FePd4Ni4 (C2/m, no. 12), +2% (100) biaxial strain | GGA-PBEsol | density of electronic states g(E) within roughly 0.2 eV on either side of the Fermi level: 1.181 states/eV per atom | spin polarization around the Fermi energy: -73.50 % | largest local spin magnetic moment μ_spin: 3.165 μ_B | energy relative to the unstrained structure: 11.43 meV atom⁻¹ | direction-averaged in-plane stress σip (positive for tension): 6.996 GPa
Ba3WO6 (Fm-3m, no. 225) | mBJ | electron effective mass m*: 0.87 m_0
Ag3Ga2InSeS5 (P1, no. 1) | r²SCAN | average volume per atom: 23.0 A^3/atom
BaLi2GeSSe3 (P1, no. 1) | GGA-PBEsol (remark: doubtful: it relaxed to a cell whose proportions differ from the given one's by over 8%) | reciprocal of the direction-averaged inverse hole effective mass: 0.731 m_0
Ag3PS4 (I-42m) | PBEsol+D3 | average volume per atom: 20.5 A^3/atom [experimental value: Ag3PS4 (Pmn21): volume 21.32 Å³/atom (diffraction)]
Zr2NbGe2 (P4/mbm, no. 127) | HSE | theoretical bandgap energy: 0.00 eV
C10H24Cu2N4O8 (P-1, no. 2) | r²SCAN+D3(BJ) (remark: not the ground state) | average volume per atom: 8.3 A^3/atom [experimental value: volume 8.57 Å³/atom (123 K, diffraction)]
BaCoC2O6 (R-3m, no. 166), FM state | r²SCAN | a: 5.029 Å | lattice parameter c: 16.66 Å | crystal density: 4.317 g/cm^3 | average nearest-neighbor distance: 1.527 Å
wurtzite-derived orthorhombic ZnSnN2 (Pna21, no. 33) | r²SCAN | average volume per atom: 13.5 A^3/atom
Hf4TaC5 (I4/m, no. 87) | MS0 | theoretical bandgap energy: 0.00 eV
CsNa2As (Pmmn, no. 59) | r²SCAN | reciprocal of the direction-averaged inverse hole effective mass: 1.123 m_0
Nb7Sn (I4/mmm) | MS1 | average volume per atom: 18.3 A^3/atom
36H-SiC, +1% (0001) biaxial strain | r²SCAN | energy relative to the unstrained structure: 3.927 meV atom⁻¹ | direction-averaged in-plane stress σip (positive for tension): 5.976 GPa
ordered Sr0.8Ca0.2O (I4/m, no. 87) | r²SCAN (remark: doubtful) | electron effective mass m*: 0.53 m_0
ZrCo2Al (Fm-3m) | GGA-PBEsol | crystal density: 7.276 g/cm^3 | average nearest-neighbor distance: 2.596 Å | a: 5.995 Å | avg. NN distance at the Al site (8 neighbors): 2.596 Å [experimental value: a = 6.082 Å (L21 Heusler, polycrystal, X-ray Debye-Scherrer)]
ZrSi (Cmmm, no. 65), cell parameters taken from TaSi | GGA-PBEsol | density of electronic states g(E) within roughly 0.2 eV on either side of the Fermi level: 0.486 states/eV per atom | Fermi-surface average of vF: 4.940 10⁵ m/s
Ca2HfGeO6 (I4/m) | MACE-MPA-0 (machine-learned potential) | average volume per atom: 11.9 A^3/atom
ZrTi7Au2Ag2 (I4mm, no. 107) | EAM (force field) (remark: doubtful: it relaxed to a cell whose proportions differ from the given one's by over 8%) | average volume per atom: 18.4 A^3/atom
Nb2Co2GaAs (I-42d, no. 122), cell parameters taken from Nb2Co2GaSb | HSE | theoretical Eg (direct): 1.077 eV
La2Ni3ZnSb4 (P-4m2, no. 115) | r²SCAN (remark: doubtful: the average over energy may be far from the value at the Fermi level itself, and can even change the other way) | density of electronic states g(E) within roughly 0.2 eV on either side of the Fermi level: 0.369 states/eV per atom
Hf8V (I4/mmm, no. 139) | MACE-MPA-0 (machine-learned potential) | ΔEf: 0.17 eV atom⁻¹
Ag2FeSe2O6 (R-3m, no. 166) | r²SCAN (remark: not the ground state) | density of electronic states g(E) within roughly 0.4 eV on either side of the Fermi level: 0.113 states/eV per atom | spin polarization around the Fermi energy: -92.25 % | C11: 155.0 GPa | C12: 66.80 GPa | C13: 52.00 GPa | C33: 83.23 GPa
HfCu2Zn (P4/mmm, no. 123) | MACE-MPA-0 (machine-learned potential) | ΔEf: -0.09 eV atom⁻¹
TiTaCo2Al4 (Pmm2, no. 25), +1.5% (010) biaxial strain | PET-OMat-S (machine-learned potential) | average volume per atom: 14.6 A^3/atom
Na2Y2SbCl5 (I4/mmm, no. 139), at 1 gigapascals | evGW@r²SCAN | theoretical bandgap energy: 1.15 eV
NaScRuH6 (F-43m, no. 216) | SevenNet-0 (machine-learned potential) | ΔEf: -0.54 eV atom⁻¹
TcF6 (R-3), at 4 GPa | PBEsol+DMFT | max. long-lived d moment (PM state): 0.849 μ_B | maximum equal-time d-shell moment: 1.651 μ_B
CaMg2MnSe4 (Fmmm, no. 69) | GGA-PBEsol (remark: doubtful: it relaxed to a cell whose proportions differ from the given one's by over 8%) | theoretical bandgap energy: 0.87 eV
VHf2SSe5 (Cm, no. 8) | r²SCAN+D3(BJ) | a: 13.73 Å | unit-cell parameter b: 3.620 Å | lattice parameter c: 8.691 Å | crystal density: 6.699 g/cm^3 | average nearest-neighbor distance: 2.551 Å | lattice angle β of the conventional cell: 106.7 deg
omega-phase Ti | TPSS | Fermi-surface average of vF: 2.201 10⁵ m/s
Mo2TaV3C4 (P-3m1, no. 164) | HSE | average volume per atom: 11.2 A^3/atom
Ca2AgAuAs2 (Amm2, no. 38) | GGA-PBEsol | average volume per atom: 21.8 A^3/atom